When VSnO4 (space group Pnc2) is calculated with rSCAN, the formation energy is -2.2 eV/atom.
When cubic TaKO3 (space group No. 221) (-4.5% axial strain along [111] at fixed cross-section) is calculated with PBE (remark: without LO-TO splitting), the highest zone-center phonon is 580 cm-1. As measured, unstrained TaKO3 (Pm-3m) has a highest zone-centre phonon of 543 cm⁻¹ (powder, 300 K, infrared reflectivity).
When cubic MoCoBa2O6 (space group No. 225) ((001) in-plane biaxial strain of +1%) is calculated with SevenNet-l3i5 (machine-learned potential), the energy relative to the unstrained cell is -0.229 meV/atom and the mean in-plane stress, positive in tension is 0.214 GPa.
We ran PET-OMat-S (machine-learned potential) on trigonal Al2Co (space group No. 164) and found that its volume is 14 Å³/atom.
We ran PBEsol on ThCr2Si2-type Co2LaP2 (space group No. 139) and found that its density of states within about 0.2 eV of the Fermi level is 0.741 states/eV per atom, its spin polarisation near the Fermi level is 35.78 % and its largest spin moment on one atom is 0.389 μB. In experiments on it, the ordered moment is 0.44 μB (tetragonal ThCr2Si2-type, for Co, neutron powder diffraction).
When monoclinic RuMoSe2Te2 (space group No. 10) is calculated with PET-OMat-S (machine-learned potential), the formation energy is -0.2 eV/atom.
When Ni2GeSi (space group Pmc21) is calculated with PBEsol, the longest distance from Ge to its first shell of neighbours is 2.415 Å.
When Sr3BPO3 (space group P63/mmc) is calculated with PBE, the volume is 20 Å³/atom. Experiment gives it a volume of 19.02 Å³/atom (diffraction).
We ran PBEsol on tetragonal ordered In0.5Ga0.5P (space group No. 115) and found that its hole mass (harmonic mean over directions) is 0.167 m_e.
We ran PBE on tetragonal ordered Cs0.5Rb0.5Cl (space group No. 123) (+2% (001) biaxial strain, out-of-plane dimension fixed) and found that its lowest optical phonon at the zone centre (negative if imaginary) is 26.32 cm⁻¹ and its mean electronic relative permittivity is 2.614.
We ran r²SCAN+D3(BJ) on monoclinic AlB2N2P (space group No. 8) (+1% (001) biaxial strain, out-of-plane dimension fixed) and found that its mean distance to the nearest neighbour is 1.622 Å, its shortest distance from P to its first shell of neighbours is 1.815 Å and its longest distance from P to its first shell of neighbours is 2.041 Å.
When monoclinic Zn2SiMoO7 (space group No. 8) is calculated with PBEsol, the formation energy is -2.0 eV/atom.
We ran HSE03 on orthorhombic ZrAg2BaTe4 (space group No. 35) (uniaxial [100] strain of +1%) and found that its calculated smallest direct gap is 2.013 eV.
When orthorhombic SeBr (space group No. 41) ((010) in-plane biaxial strain of -0.8%) is calculated with rev-vdW-DF2, the longest distance from Br to its first shell of neighbours is 2.468 Å and the strain normal to the (010) plane is 0.380 %.
We ran PBE on wurtzite ZnO (space group P63mc) (+3% biaxial strain in the (11-20) plane) and found that its energy relative to the unstrained cell is 12.79 meV/atom and its mean in-plane stress, positive in tension is 5.699 GPa.
We ran PBE on orthorhombic Sn2PbBaO6 (space group No. 38) ((001) in-plane biaxial strain of +0.5%) and found that its electron effective mass is 0.22 m_e.